At the DFT (PBE) level, a two-dimensional structure of ClFe2P (uniaxially strained by -0.5% along a shortest lattice vector) (remark: doubtful: the cells may differ in a second way, such as a distortion that only some of them made, so their differences needn't come from the stated change) shows a WF of 5.49 eV.
According to PBE+D3(BJ), CaCdIP [Pmm2, No. 25] (pressure: 1 GPa) has a calculated band gap of 1.30 eV.
At the PET-OMat-S (machine-learned potential) level, In9La2Mg [P-3m1, No. 164] (biaxially strained by +1.5% in the (0001) plane) shows an E(ε) − E(0) of 2.989 meV atom⁻¹ and an average of the two in-plane principal stresses (tension taken as positive) of 1.114 GPa.
At the GW (G0W0 from PBE) level, C5Si3 [P-43m, No. 215] (biaxially strained by -2.25% in the (001) plane) shows a calculated band gap of 1.92 eV.
When BNaPt3 (P6/mmm) is measured, the volume is 14.67 Å³/atom (diffraction). At the DFT (PBE) level, BNaPt3 [P6/mmm, No. 191] shows an average volume per atom of 15.1 A^3/atom.
At the DFT (PBE) level, CN2Ta6 [P312, No. 149] (biaxially strained by +0.8% in the (10-10) plane) shows a calculated band gap of 0.00 eV.
According to Stillinger-Weber (force field), HgZnS2 [P3m1] (+1% uniaxial strain along [11-20]) has an average volume per atom of 22.4 A^3/atom.
In experiments on unstrained CLi (Immm), the volume is 11.99 Å³/atom (diffraction). According to PET-MAD-S 1.6 (machine-learned potential), CLi [Immm, No. 71] (ε_[001] = +3%, uniaxial) has an average volume per atom of 12.0 A^3/atom.
According to hybrid DFT (HSE06), SiGeO4 [P-421m] has a calculated band gap of 4.63 eV.
At the PBE+D3(BJ) level, GaIn3Se4 [P3m1, No. 156] (ε_[11-20] = +2%, uniaxial) shows a lattice parameter a of 3.958 angstrom, a unit-cell edge length c of 16.48 angstrom, a ρ of 5.357 g/cm³, a mean nearest-neighbour distance of 2.611 angstrom, a distance from gallium to the closest atom in its first coordination shell of 2.533 angstrom and a longest Ga bond length in the first coordination shell of 2.620 angstrom.
According to DFT (PBE), AlAs6Ga5 [Cm, No. 8] (biaxially strained by -1.5% in the (001) plane) has a CBM effective mass of 0.03 mₑ.
According to revPBE, D03 Fe3Ga ((110)-layered antiferromagnetic order) has a magnetic moment of 0.00 μ_B/atom.
According to DFT (PBEsol), AsNY2 [P3m1, No. 156] (constrained to the La2NAs lattice) has a calculated Eg^dir of 0.788 eV.
At the PET-MAD-S 1.6 (machine-learned potential) level, Y2Ni2SiTe [R3m] (-3% biaxial strain in the (0001) plane) shows an average volume per atom of 19.5 A^3/atom.
At the PET-OMat-S (machine-learned potential) level, Si4TiV [F222, No. 22] shows a min. optical phonon freq. at Γ (imag. as negative) of 190.3 cm^-1.
According to PW91, MoReTe4 [P-6m2] has a density of states within about 0.2 eV of the Fermi energy of 0.514 states/eV per atom, a spin polarisation of the electronic states near the Fermi level of 36.81 % and a largest atomic spin magnetic moment of 0.608 Bohr magnetons.
According to DFT (PBE), AsBaPSr2 [P4mm, No. 99] has an average volume per atom of 41.8 A^3/atom.
At the DFT (r2SCAN) level, Ba2HfO6Pb [P4/mmm, No. 123] (ε_[001] = +1.2%, uniaxial) shows an average volume per atom of 15.2 A^3/atom.
According to hybrid DFT (HSE06), Mg4HfTiO8 [P2221] has a calculated band gap of 5.35 eV.
According to DFT (r2SCAN), AlGa2LuO6 [R3, No. 146] has a CBM effective mass of 0.34 mₑ.
According to PBE+U, F6FeK2Mg [Cmmm, No. 65] has a lattice parameter a of 5.772 angstrom, a b of 5.859 angstrom and a unit-cell edge length c of 8.283 angstrom.
According to DFT (PBE), anti-CdCl2-type cesium oxide [R-3m, No. 166] has a hole eff. mass (directional harmonic avg.) of 2.428 mₑ.
At the SevenNet-l3i5 (machine-learned potential) level, NiPd [Pm-3m, No. 221] shows a formation energy of 0.07 eV atom⁻¹.
At the DFT (PBEsol) level, InNb6Pb [Pm-3, No. 200] shows an average volume per atom of 18.4 A^3/atom.